Simulation summary

TiTaNbCo9 (space group Amm2) (-1% uniaxial strain along [100]) was studied in DFT (PBE) (remark: doubtful: the cells may be in different spin or electronic states, so their differences needn't come from the stated change), where its mean atomic volume equals 11.8 Å³/atom.
Within DFT (PBEsol), ordered In$_{0.2}$Ga$_{0.8}$N (space group R3m) is found to have a mean atomic volume of 12.3 Å³/atom.
Within SevenNet-0 (machine-learned potential), Cs3MnBr5 (space group I4/mcm) is found to have a mean atomic volume of 43.0 Å³/atom. Measurements on it find a volume of 39.83 Å³/atom (diffraction).
Within MACE-MPA-0 (machine-learned potential), ordered Sn$_{0.2}$Ge$_{0.4}$Si$_{0.4}$ (space group Cm) (biaxial ε$_{∥}$ = -3%, (100) plane) is found to have a mean atomic volume of 23.3 Å³/atom.
Within DFT (PBEsol), GeS (space group R3m) is found to have a mean atomic volume of 19.2 Å³/atom. As measured, GeS (Pnma) has a volume of 20.48 Å³/atom (diffraction).
Within PBE+U, Na2Tl3MnF9 (space group Pmc21) is found to have a mean atomic volume of 17.4 Å³/atom.
MgPbO$_{2}$ (space group P4/nmm) (-1.6% uniaxial deformation along [001]) was studied in LAK, where its mean atomic volume equals 18.7 Å³/atom.
Within DFT (PBE), WHfO$_{4}$ (space group Cmmm) is found to have a mean atomic volume of 12.2 Å³/atom.
rock-salt TaC (space group Fm-3m) was studied in DFT (PBEsol), where its mean atomic volume equals 10.9 Å³/atom. Experimentally, it has a volume of 11.04 Å³/atom (diffraction).
Within SevenNet-l3i5 (machine-learned potential), Sr$_{2}$Cu$_{3}$O$_{4}$Br$_{2}$ (space group I4/mmm) is found to have a mean atomic volume of 19.1 Å³/atom. When it is measured, the volume is 18.22 Å³/atom (diffraction).
BiSbTe$_{3}$ (space group P2$_{1}$/m) was studied in PBE+D3(BJ), where its mean atomic volume equals 32.7 Å³/atom.
Within r2SCAN meta-GGA, ZrNbW2N4 (space group Pmm2) (-1% biaxial strain in the (001) plane) is found to have a mean atomic volume of 10.5 Å³/atom.
Within SevenNet-0 (machine-learned potential), Co3Fe (space group C2/m) (-1.2% biaxial strain in the (001) plane) is found to have a mean atomic volume of 11.0 Å³/atom.
Zn$_{3}$CdS$_{2}$SeTe (space group Cm) was studied in PET-OMAD-S (machine-learned potential), where its mean atomic volume equals 23.4 Å³/atom.
Within DFT-LDA, CdZnSn4O10 (space group Amm2) (-1% biaxial strain in the (010) plane) is found to have a mean atomic volume of 13.1 Å³/atom.
NbFeGa (space group Pnma) was studied in DFT (PBE), where its mean atomic volume equals 14.9 Å³/atom.
Within r2SCAN meta-GGA, B2 MgLa (space group Pm-3m) is found to have a mean atomic volume of 31.6 Å³/atom. As measured, it has a volume of 31.17 Å³/atom (diffraction).
Within PBE+U, GdFe$_{6}$Ga$_{2}$Al$_{4}$ (space group Immm) is found to have a mean atomic volume of 14.2 Å³/atom.
Within DFT-LDA, anti-NiAs-type niobium mononitride (+1% uniaxial deformation along [0001]) is found to have a mean atomic volume of 10.2 Å³/atom. When unstrained NbN (P63/mmc) is measured, the volume is 10.55 Å³/atom (diffraction).
Within DFT-LDA, 1T-titanium(IV) sulfide (biaxial ε$_{∥}$ = +2%, (0001) plane) is found to have a mean atomic volume of 17.8 Å³/atom. Experiment gives unstrained TiS2 (P-3m1) a volume of 19.14 Å³/atom (diffraction).
6H-SiC (space group P63mc) (started as P63mc (form 1)) was studied in non-SCC DFTB (tight binding), where its mean atomic volume equals 10.5 Å³/atom. In experiments on it, the volume is 10.36 Å³/atom (6-layer polytype, diffraction).
Y$_{4}$Al$_{4}$Ge$_{3}$Si (space group Amm2) (biaxial ε$_{∥}$ = +2%, (001) plane) was studied in PET-MAD-S 1.6 (machine-learned potential), where its mean atomic volume equals 20.7 Å³/atom.
Within PBE+D3(BJ), PbGeAs$_{2}$ (space group R3m) is found to have a mean atomic volume of 30.0 Å³/atom.
Pt$_{2}$IrNiSi$_{4}$ (space group Pm) was studied in DFT (PBE), where its mean atomic volume equals 14.4 Å³/atom.
CoRh2NiAl4 (space group I4mm) was studied in SevenNet-l3i5 (machine-learned potential), where its mean atomic volume equals 12.9 Å³/atom.
Within SevenNet-l3i5 (machine-learned potential), hexagonal-diamond germanium (space group P6$_{3}$/mmc) is found to have a mean atomic volume of 23.9 Å³/atom. Measurements on Ge (Fd-3m) find a volume of 22.63 Å³/atom (diffraction).
Within LAK, gallium(III) antimonide (space group I-4m2) is found to have a mean atomic volume of 25.3 Å³/atom.
Within PET-MAD-S 1.6+D3(BJ) (machine-learned potential), orthorhombic SiS2 (space group Ibam) is found to have a mean atomic volume of 24.6 Å³/atom. In the lab, SiS2 (Ibam) shows a volume of 24.65 Å³/atom (diffraction).
Within DFT (PBE), InYAlN$_{3}$ (space group Cm) is found to have a mean atomic volume of 14.7 Å³/atom.
ordered Ta$_{0.25}$Nb$_{0.75}$P (space group Imm2) was studied in revPBE, where its mean atomic volume equals 16.2 Å³/atom.
WCrB$_{8}$ (space group C2/m) (biaxial ε$_{∥}$ = +3.6%, (001) plane) was studied in DFT (PBE), where its mean atomic volume equals 8.5 Å³/atom.
Within DFT (PBEsol), titanium monosilicide (space group Cmmm) is found to have a mean atomic volume of 14.2 Å³/atom.